Calculated properties

With HLE17, we obtain for MgPbSSe in R3m an average electron effective mass of 0.36 m_e. With WC, we obtain for Ag2 Sb1 Sn1 in R3̄m, No. 166 a DOS within ~0.2 eV of E_F of 0.377 states/eV per atom and an average v_F of 10.39 10⁵ m/s. Calculations on HfNb2N in P4/nmm (+2% biaxial strain in the (001) plane) with r2SCAN+SOC yield a calculated electronic band gap of 0.00 eV. With HSE06, we obtain for Mg3ZnIn2 in P4/mmm (remark: without LO-TO splitting) a highest Γ-point phonon frequency of 197 cm-1. With r2SCAN, we obtain for AcInTe2 in P21/m an average high-frequency dielectric constant of 11.69 and a n_avg (long-wavelength limit, mean over directions) of 3.419. In experiments on PbO2 (P42/mnm), the volume is 13.88 Å³/atom (diffraction). With HSE06, we obtain for lead dioxide in Pnnm, No. 58 an atomic volume of 13.9 Å^3/atom. With PBEsol, we obtain for Ti5 W1 in R32, No. 155 a minimum optical phonon frequency ω_min at the Γ point (imaginary modes negative) of 79.68 cm-1. With PBEsol, we obtain for Sr2PbO4-type cadmium stannate a calculated electronic band gap of 0.48 eV.